Computed values

r2SCAN meta-GGA predicts that Sr2B5O9(OH)·H2O (space group P1) (remark: signs depend on the cell's orientation) has a piezo coefficient d11 of 3.1 pC/N, a piezo coefficient d12 of -0.8 pC/N, a piezo coefficient d13 of 0.1 pC/N, a piezo coefficient d14 of 0.9 pC/N, a piezo coefficient d15 of 3.5 pC/N and a piezo coefficient d16 of -3.3 pC/N.
HSE06 + spin-orbit coupling gives free holes in tausonite (SrTiO3) a Seebeck coefficient (1e+18 cm⁻³ doping, 900 K) of 840 μV/K, a Seebeck coefficient (1e+19 cm⁻³ doping, 900 K) of 642 μV/K, a Seebeck coefficient (1e+20 cm⁻³ doping, 900 K) of 444 μV/K and a Seebeck coefficient (1e+21 cm⁻³ doping, 900 K) of 248 μV/K.
DFT (PBEsol) gives cubic ZnMn2Te4 (space group Fd-3m) a current-weighted electron mean free path at room temperature of 4.0 nm and a transport spin polarization P (majority minus minority) of 34 %.
r2SCAN+rVV10 gives CuSbTe2 (space group Pnma) a mean on-site force constant Φii of Cu of 72 N/m, a mean on-site force constant Φii of Sb of 81 N/m and a mean on-site force constant Φii of Te of 107 N/m.
r2SCAN+rVV10 predicts that In2Te2S (space group C2/m) has a formation energy from the elements of -0.5 eV per atom.
HSE06 hybrid DFT predicts that monoclinic InVSbO6 (space group C2/c) has a high-frequency dielectric constant of 4.59, a refractive index (RI) of 2.14, an optical anisotropy Δn of 0.258, a sub-gap reflectivity R of 0.132 and an electronic polarizability of 13.5 Å³ per formula unit.
r2SCAN meta-GGA gives Ca3Ga3SbSi2O14 (space group P321) a position of the strongest infrared absorption band of 878 cm⁻¹, an IIR of the strongest band of 2162 km/mol, a sum of IR intensities of 14475 km/mol and a frequency of the highest polar LO mode of 1037 cm⁻¹.
r2SCAN meta-GGA predicts that Ba2CaTeO6 (space group Fm-3m) (remark: without LO-TO splitting) has a highest optical phonon frequency at Γ of 745 cm⁻¹. In the lab, Ba2CaTeO6 (Fm-3m) shows a highest zone-centre phonon of 748 cm⁻¹ (powder, Raman).